crystal	space group	system	method	remark	result	measured
BaSbO<sub>3</sub>	R-3	-1.5% biaxial strain in the (11-20) plane	HISS+SOC	-	calculated band gap 2.2 eV	unstrained BaSbO3 (breathing-distorted cubic perovskite, Fm-3m): smallest direct gap = 2.54 eV (powder, 300 K, diffuse reflectance spectroscopy)
GaSb<sub>3</sub>STe<sub>5</sub>	R3m	-	r²SCAN+rVV10	-	volume 30 Å³/atom	-
HfRuCoP2	I-4m2	-	r²SCAN	-	resistivity times mean free path, ρλ (along c) 8.627 10⁻¹⁶ Ω m²	-
PH<sub>2</sub>F<sub>3</sub>	Cmcm	at 2 GPa	HSE06+D3	-	volume 10 Å³/atom	-
Ag<sub>2</sub>LiSO<sub>4</sub>F	P-42m	-	BLYP	-	hole mass (harmonic mean over directions) 1.389 m_e; highest zone-centre vibration of the computed cell 931.9 cm⁻¹	-
BiNa<sub>2</sub>KO<sub>4</sub>	I-42m	-	r²SCAN	-	energy of formation -1.5 eV/atom	-
AlRbSbH	P3m1	-	SevenNet-0+D3(BJ) (machine-learned potential)	without LO-TO splitting	top optical phonon 1566 cm-1	-
In4Al2PSb5	P3m1	+3% biaxial strain in the (0001) plane, other dimensions held	PET-OMat-S (machine-learned potential)	without LO-TO splitting	top optical phonon 298 cm-1	-
PbMn<sub>4</sub>Nb	F-43m	-	HSE06	-	energy of formation 0.2 eV/atom	-
Mn3Ru	Pm-3m	-	PBEsol	doubtful	bulk modulus 314 GPa	-
Cd2HgMgTe4	Pmm2	-	MS-B86bl	-	energy of formation -0.5 eV/atom	-
Ca<sub>2</sub>RbCsAs<sub>2</sub>	P4mm	-	PBEsol	-	elastic constant C13 15.13 GPa; elastic constant C33 35.46 GPa; elastic constant C44 6.20 GPa; Poisson's ratio (Hill average) 0.287; longitudinal speed of sound in a polycrystal 3.231 km/s; transverse speed of sound in a polycrystal 1.764 km/s	-
PtAuAl4	P4/mmm	-	rMS-RPBEl	-	volume 18 Å³/atom	-
Ga<sub>2</sub>In<sub>3</sub>As<sub>5</sub>	R3m	-	N12	-	volume 26 Å³/atom	-
GaSc<sub>2</sub>N<sub>3</sub>	P-3m1	-0.5% biaxial strain in the (0001) plane	rVV10	-	calculated smallest direct gap 1.922 eV	-
MgCd<sub>5</sub>S<sub>4</sub>Se<sub>2</sub>	P-3m1	-	SCAN+rVV10	-	calculated band gap 0.2 eV	-
IrPtLaGe<sub>2</sub>	I-4m2	-	SevenNet-0 (machine-learned potential)	-	volume 19 Å³/atom	-
TiSnS<sub>2</sub>Se<sub>2</sub>	P3m1	at 2 GPa	rVV10	without LO-TO splitting	top optical phonon 329 cm-1	-
CuIr<sub>2</sub>Ba	R3m	-1.2% biaxial strain in the (0001) plane	r²SCAN-L	-	density of states within about 0.2 eV of the Fermi level 1.048 states/eV per atom; mean Fermi velocity 2.488 10⁵ m/s; energy relative to the unstrained cell 7.666 meV/atom; mean in-plane stress, positive in tension -4.386 GPa	-
In<sub>4</sub>Cr	Im-3m	-	HSE06	-	lowest optical phonon at the zone centre (negative if imaginary) 36.07 cm⁻¹	-
WMo<sub>3</sub>O<sub>12</sub>	P1	-1.5% biaxial strain in the (001) plane	r²SCAN	-	calculated band gap 2.2 eV	-
RuOF	P3m1	-	r²SCAN-L	-	net moment 0.3 μB/atom	-
TiNi2Pb	Fm-3m	-	HSE06	-	bulk modulus 159 GPa	-
NiSi2	Fm-3m	-0.75% biaxial strain in the (110) plane	HSE06	-	volume 13 Å³/atom	unstrained NiSi2 (Fm-3m): volume = 13.17 Å³/atom (diffraction)